Simulation summary

We ran PBE+D3(BJ) on rhombohedral elemental antimony (-1% biaxial strain in the (0001) plane) and found that its mean atomic volume is 29.5 Å3/atom. Measurements on unstrained Sb (R-3m) find a volume of 30.20 Å³/atom (diffraction).
When Mg2CdAsP (Pmm2) (-3.6% uniaxial strain along [010]) is calculated with PET-OMAD-S (machine-learned potential), the mean atomic volume is 20.0 Å3/atom.
When Cu4SnP10 (R3m) is calculated with MACE-MPA-0 (machine-learned potential), the mean atomic volume is 18.2 Å3/atom.
We ran PET-MAD-S 1.6 (machine-learned potential) on MgZn3Te4 (I-42m) (-0.8% uniaxial strain along [110]) and found that its mean atomic volume is 29.6 Å3/atom.